Compound & Space group & System & Functional & Remark & Theoretical E$_{g}$^dir [eV] & lab value \\
\hline
(001) cubic In$_{2}$PAs surface & P2$_{1}$3 & film thickness 7.4 Å & DFT-r2SCAN & doubtful: the cells may differ in a second way, such as a distortion that only some of them made, so their differences needn't come from the stated change & 1.629 & - \\
(11$\bar{2}$0) trigonal Al$_{2}$PAs surface & P3m1 & film thickness 5.9 Å & DFT-HSE06 & - & 2.111 & - \\
(11$\bar{2}$0) trigonal B$_{2}$AlAsSb$_{2}$ surface & P3m1 & film thickness 3.8 Å & HSE06+D3(BJ) & - & 1.937 & - \\
GeSb2S2Te2 & R3m & - & r²SCAN+rVV10 & - & 0.600 & - \\
rhombohedral GeSe & - & 2D sheet, layer count 2 & LDA (VWN) & - & 1.370 & GeSe (Pnma): smallest direct gap 1.52 eV (nanostructure, 4 layers, diffuse reflectance) \\
LaAuO2 & R-3m & - & PW91 & - & 2.715 & - \\
(001) tetragonal Li$_{4}$NH surface & I4$_{1}$/a & film thickness 7.4 Å & DFT-r2SCAN & - & 1.403 & - \\
(001) pyrite-type SnO$_{2}$ surface & - & film thickness 10.2 Å & HSE06@PBE & - & 2.033 & SnO2 (P42/mnm): band gap 3.7 eV (n-type) \\
Ge2Sb2Se5 & P-3m1 & sheet, 2 layers & DFT (LDA) & - & 0.200 & - \\
KH & Fm-3m & (110) surface, 15.9 Å film & DFT-PBEsol & - & 2.907 & - \\
(10$\bar{1}$0) GaN surface & - & film thickness 5.5 Å & r²SCAN+rVV10 & - & 2.243 & bulk GaN (wurtzite, P63mc): band gap 3.39 eV (298 K) \\
wolframite-type MgWO4 & P2/c & - & HSE06@PBE & - & 5.255 & band gap 4.06 eV (wolframite, monoclinic) \\
(11$\bar{2}$0) rhombohedral LiNaCl$_{2}$ surface & R$\bar{3}$m & film thickness 11.3 Å & HSE06@PBE & - & 6.026 & - \\
(111) Si surface & - & slab thickness 6.3 Å, H-passivated & DFT-HSE06 & - & 2.755 & bulk Si (Fd-3m): smallest direct gap 3.43 eV (0 K, at zone centre) \\
(10$\bar{1}$0) alpha-NaS surface & - & film thickness 11.1 Å & HSE06@PBE & - & 2.237 & - \\
(100) orthorhombic B$_{3}$Sb$_{2}$As surface & Imm2 & film thickness 3.6 Å & DFT-r2SCAN & - & 1.536 & - \\
SrCd2P2 & P-3m1 & - & HSE06@PBE & - & 1.379 & band gap 1.29 eV (a direct gap, at 298 K, by photoluminescence, on a powder) \\
3R-MoS$_{2}$ & - & - & HSE06@PBE & - & 2.277 & - \\
hexagonal MoSeTe & P6$_{3}$mc & 2D sheet, 1 monolayer & DFT (LDA) & - & 1.330 & - \\
SiGe & Cm & (010) surface, 6.0 Å film, hydrogen-capped & HSEsol & - & 2.096 & - \\
(11$\bar{2}$0) rhombohedral CsGeBr$_{3}$ surface & R3m & film thickness 12.0 Å & PBE0@PBE & - & 3.711 & - \\
orthorhombic tridymite (SiO2) & C2221 & - & HSE06@PBE & - & 7.294 & SiO2 (P42/mnm): optical gap 8.75 eV (single crystal, 290 K, optical absorption threshold) \\
orthorhombic Ge$_{2}$SSe & Pmc2$_{1}$ & 2D sheet, 1 monolayer & vdW-DF & - & 1.491 & bulk Ge2SSe (alloy, Pnma): smallest direct gap 1.38 eV (polarised absorption and photoreflectance) \\
rhombohedral GeSiO$_{3}$ & R$\bar{3}$ & - & HSE06@PBE & - & 4.843 & - \\